{"compound": "alpha-molybdenum diboride", "system": "+1.5% (11-20) biaxial strain", "method": "r²SCAN+D3(BJ)", "volume [Å³/atom]": 8.8, "experiment": "unstrained MoB2 (P6/mmm): volume 8.14 Å³/atom (diffraction)"}
{"compound": "Sc6RuTe2", "space_group": "P-62m, hexagonal", "system": "-1.5% uniaxial strain parallel to [1-100]", "method": "r²SCAN", "volume [Å³/atom]": 22.2}
{"compound": "CsTlIn2Cl4", "space_group": "P2/m", "method": "GGA-PBEsol", "volume [Å³/atom]": 33.5}
{"compound": "cotunnite hafnium oxide", "system": "+1.5% (001) biaxial strain", "method": "SevenNet-0 (machine-learned potential)", "volume [Å³/atom]": 10.3, "experiment": "unstrained HfO2 (P21/c): volume 11.53 Å³/atom (diffraction)"}
{"compound": "CH4N2O", "space_group": "P21212, orthorhombic", "system": "under 2 GPa pressure", "method": "PBEsol+D3", "volume [Å³/atom]": 6.9}
{"compound": "NpRh2Ge2", "space_group": "I4/mmm", "system": "+4.5% uniaxial strain along [001]", "method": "BEEF-vdW", "remark": "doubtful: the cells may be in different spin or electronic states, so their differences needn't come from the stated change", "volume [Å³/atom]": 18.7}
{"compound": "HfV4C5", "space_group": "R-3m", "method": "r²SCAN", "volume [Å³/atom]": 9.6}
{"compound": "Ti2InTe4", "space_group": "P2/m, monoclinic", "method": "HSE", "volume [Å³/atom]": 30.8}
{"compound": "AgCd2GaSe4", "space_group": "Cm", "method": "BLYP", "volume [Å³/atom]": 30.0}
{"compound": "ZnHg2S2Se", "space_group": "Cmc21, orthorhombic", "method": "Stillinger-Weber (force field)", "volume [Å³/atom]": 24.3}
{"compound": "Sr4Ga2Ge2BiAs", "space_group": "Pm, monoclinic", "method": "GGA-PBEsol", "volume [Å³/atom]": 30.4}
{"compound": "C6H9N3S2", "space_group": "P21, monoclinic", "system": "+3% (001) biaxial strain", "method": "HSE06+D3(BJ)", "volume [Å³/atom]": 12.4}